DFT results

InGaAlBAs3N (P1) by PET-MAD-S 1.6 (machine-learned potential) => S-wave velocity of the polycrystalline material 3.171 km/s, θ_D from the mean sound velocity 400.1 K
tetragonal K2TiWN4 (I-4) by DFT-PBEsol => CBM effective mass 0.74 m0
tetragonal SiSe2 (I-42d), +1.2% (001) biaxial strain by DFT-r2SCAN => computed band gap 2.90 eV [measured: unstrained SiSe2 (phase not stated): band gap = 2.4 eV]
orthorhombic Ba2In3Si (Amm2) by DFT-r2SCAN => a 10.37 angstrom, unit cell dimension b 4.749 angstrom, unit-cell parameter c 8.176 angstrom, mean nearest-neighbour distance 3.062 angstrom, mean separation ⟨d⟩ between indium and its 3 closest neighbors 2.734 angstrom
monoclinic RbTlHgS2 (P2/c) by DFT-r2SCAN => ε_∞ (isotropic average) 4.618, directionally averaged long-wavelength refractive index 2.149
rhombohedral ordered Si0.5Ge0.5 (R-3m), -0.75% (0001) biaxial strain by MACE-MPA-0 (machine-learned potential) => E(ε) − E(0) 1.402 meV/atom, half-trace of the in-plane stress tensor (compression negative) -1.402 GPa
monoclinic CsRbAu2Te2Se4 (C2), under uniaxial strain of -0.5% in the [100] direction by PET-OMat-S+D3(BJ) (machine-learned potential) => volume 31.4 Å^3/atom
MoPt3 (I4/mmm) by DFT-HSE06 => formation enthalpy -0.31 eV per atom
AlN (Fm-3m), -3.6% biaxial strain in the (001) plane by AM05 (remark: without LO-TO splitting) => highest-frequency Γ mode without LO–TO splitting 617 cm-1 [measured: AlN (F-43m): highest zone-centre phonon = 646 cm⁻¹ (film, infrared spectroscopic ellipsometry)]
monoclinic Bi2S2Te (C2/m) by LDA (VWN) => CBM effective mass 0.16 m0
ScPdSn (P63mc) by DFT-PBEsol (remark: without LO-TO splitting) => highest-frequency Γ mode without LO–TO splitting 247 cm-1
TaIr (P4/mmm), +1.5% uniaxial strain along [100] by DFT-r2SCAN => computed band gap 0.00 eV
trigonal SrPtWO6 (P312) by DFT-r2SCAN => min. optical phonon freq. at Γ (imag. as negative) 95.29 cm-1
cubic Zr3TiN (Pm-3m) by TM => formation enthalpy -0.76 eV per atom
hcp Ir (P63/mmc), +3.6% biaxial (11-20) strain at constant perpendicular cell length by r²SCAN+SOC => density of states within about 0.2 eV of the Fermi energy 1.300 states/eV per atom, average electron speed at the Fermi level 4.519 10⁵ m/s
orthorhombic PbZn3Se3Te (Pmm2) by DFT-HSE06 (remark: without LO-TO splitting) => highest-frequency Γ mode without LO–TO splitting 212 cm-1
tetragonal Ti2CoAl8 (P4/mmm) by EAM (force field) => C44 26.30 GPa, Poisson's ratio (Voigt–Reuss–Hill average) 0.355, v_L (polycrystal) 5.420 km/s, S-wave velocity of the polycrystalline material 2.569 km/s, θ_D from the mean sound velocity 333.8 K
orthorhombic SrN6 (Fddd) by DFT-r2SCAN => computed band gap 4.12 eV
CsLaMo2O8 (P-3m1) by DFT-PBEsol (remark: without LO-TO splitting) => highest-frequency Γ mode without LO–TO splitting 948 cm-1
LaTa2Ge2 (I4/mmm) by SCAN => density of states within about 0.2 eV of the Fermi energy 0.282 states/eV per atom
β-HfMo2O8 (C2/c) by DD-r²SCANH+SOC => computed E_g (direct) 5.416 eV
monoclinic Mg2Hg4Se5S (Cm) by PET-OMat-S (machine-learned potential) => polycrystalline shear modulus in the Voigt-Reuss-Hill approximation 15.14 GPa, E_Hill 40.73 GPa, ω_max(Γ) of the simulation cell 313.4 cm-1, enthalpy of mixing ΔH_mix from the Imm2 end members MgHg2S3 and MgHg2Se3 -3.113 meV/atom, Poisson's ratio (Voigt–Reuss–Hill average) 0.345, v_L (polycrystal) 3.221 km/s
rhombohedral Sr2ScTaO6 (R-3) by DFT-r2SCAN => harmonic average of the effective mass of holes over crystal directions 3.209 m0
ScRhNiCd (F-43m) by PET-OMat-S (machine-learned potential) => v_L (polycrystal) 4.622 km/s, S-wave velocity of the polycrystalline material 2.155 km/s, θ_D from the mean sound velocity 286.2 K